Computed values

compound; symmetry; experiment; method; lattice constant a [Å]; lattice constant b [Å]; lattice constant c [Å]; density [g/cm³]; mean distance to the nearest neighbour [Å]; β of the conventional cell [°]
C18H12; C2/c; b = 6.196 Å (X-ray diffraction, on the paper's own axes); HSE06+D3; 22.54; 6.057; 8.396; 1.331; 1.147; 96.14
Co2NiPd; P21/m; -; PBEsol; 4.412; 2.564; 8.357; 10.12; 2.465; 100.8